Calculated properties

## AgHg2InSe2S2 (No. 42)
DFT (r2SCAN) results
volume: 27.0 Å³/atom

## SnSi5 (No. 156)
DFT-PBEsol results
shear modulus (Hill average): 45.94 GPa
Young's modulus (Hill average): 115.4 GPa
elastic constant C11: 141.1 GPa
elastic constant C12: 51.00 GPa
elastic constant C13: 40.24 GPa
elastic constant C33: 165.6 GPa

## ZnAl2SnAs4 (No. 121)
DFT-PBEsol results
volume: 23.9 Å³/atom

## Sr2Ca2Cd2P2BiSb (Cm)
PET-OMAD-S (machine-learned potential) results
shear modulus (Hill average): 24.32 GPa
Young's modulus (Hill average): 60.70 GPa
Poisson's ratio (Hill average): 0.248
longitudinal speed of sound in a polycrystal: 3.726 km/s
transverse speed of sound in a polycrystal: 2.157 km/s
elastic Debye temperature: 235.5 K

## KSr3Zn2 (No. 99)
SevenNet-0 (machine-learned potential) results
remark: without LO-TO splitting
highest zone-center phonon: 108 cm-1

## α-TiAu, +1.12% [110]/[001] shear strain
DFT (r2SCAN) results
lowest optical phonon at the zone centre (negative if imaginary): 100.0 cm⁻¹

## MgZr2Au3 (No. 123)
hybrid DFT (HSE06) results
volume: 18.9 Å³/atom

## AgCu2PS4 (No. 31), under uniaxial strain of +0.8% in the [010] direction
DFT (r2SCAN) results
static dielectric constant: 9.6

## LaPtAsO6 (No. 149), in the unit cell of LaPtSbO6
vdW-DF-cx results
computed smallest direct gap: 1.946 eV

## CaZn2In (No. 225)
PET-OMAD-S (machine-learned potential) results
longitudinal speed of sound in a polycrystal: 3.698 km/s
transverse speed of sound in a polycrystal: 1.973 km/s
elastic Debye temperature: 243.0 K

## fcc Pt, under uniaxial strain of +1% in the [001] direction
OFR2 results
density of states within about 0.2 eV of the Fermi level: 1.791 states/eV per atom
mean Fermi velocity: 4.279 10⁵ m/s
Drude plasma energy (mean over directions): 8.807 eV
Drude plasma energy (in the basal plane): 8.800 eV
Drude plasma energy (along c): 8.821 eV
resistivity times mean free path, ρλ (mean over directions): 3.504 10⁻¹⁶ Ω m²
measured: unstrained Pt (Fm-3m): plasma energy 5.15 eV (Drude fit by eye to infrared optical constants); unstrained Pt (fcc, Fm-3m): plasma energy 5.15 eV (optical)

## BaSbAs (No. 65), under 4.5 GPa
DFT-PBEsol results
remark: doubtful
density of states within about 0.2 eV of the Fermi level: 0.323 states/eV per atom

## Ga2SSe2 (No. 109)
DFT (r2SCAN) results
remark: without LO-TO splitting
highest zone-center phonon: 379 cm-1

## Al2InBNP3 (No. 8)
LAK results
computed band gap: 0.63 eV

## HfZrO4 (No. 31)
r2SCAN+D3(BJ) results
remark: doubtful: it includes the strain energy of another functional's geometry
formation energy: -3.73 eV/atom

## K2BaO2 (P-3m1)
MACE-MPA-0 (machine-learned potential) results
formation energy: -1.68 eV/atom

## full-Heusler TaFe2Al (No. 225), +2.4% (110) biaxial strain
DFT (r2SCAN) results
lowest optical phonon at the zone centre (negative if imaginary): 201.2 cm⁻¹

## Cu2HfSe3 (No. 11), in the unit cell of Cu2HfS3
DFT-PBEsol results
mean distance to the nearest neighbour: 2.374 Å
mean distance from the Se site to its first shell of neighbours: 2.428 Å

## NaRuF6 (No. 148)
DFT (LDA) results
remark: doubtful: it includes the strain energy of another functional's geometry
formation energy: -2.24 eV/atom

## Sn6SiGe5 (No. 8)
r2SCAN+D3(BJ) results
formation energy: 0.04 eV/atom

## Al5P3Sb2 (No. 160)
DFT (r2SCAN) results
volume: 23.9 Å³/atom

## CuAuZnGeTe4 (I-4)
DFT (r2SCAN) results
remark: without LO-TO splitting
highest zone-center phonon: 205 cm-1

## Zr2Pt (No. 71)
PET-OMat-S (machine-learned potential) results
volume: 20.1 Å³/atom

## YTlSSe (No. 187), ε = -3.6% along [0001], all other strain components zero
LC-ωPBE results
computed smallest direct gap: 7.260 eV
energy relative to the unstrained cell: 10.17 meV/atom
uniaxial stress, positive in tension: -3.389 GPa

## Sn2In2STe4 (No. 164)
rev-vdW-DF2 results
volume: 30.1 Å³/atom

## Sn2Sb2Te5 (No. 8)
DFT (LDA) results
volume: 32.0 Å³/atom

## Cu2Ga2Se3S (No. 5), under 4 GPa
DFT-PBEsol results
remark: without LO-TO splitting
highest zone-center phonon: 350 cm-1

## MoWSi2C4 (No. 156)
AM05 results
volume: 11.3 Å³/atom

## InGa4As2Sb3 (No. 44)
DFT (r2SCAN) results
formation energy: -0.28 eV/atom

## Lu2TeSeH2 (No. 187)
DFT (r2SCAN) results
lattice constant a: 3.822 Å
lattice constant c: 8.002 Å
density: 9.161 g/cm³
mean distance to the nearest neighbour: 2.461 Å

## B3N2P (No. 21)
PET-MAD-S 1.6 (machine-learned potential) results
formation energy: -0.52 eV/atom

## KNaLiSb (No. 160)
DFT-PBEsol results
shear modulus (Hill average): 10.02 GPa
Young's modulus (Hill average): 24.31 GPa
elastic constant C11: 43.70 GPa
elastic constant C12: 8.66 GPa
elastic constant C13: 3.30 GPa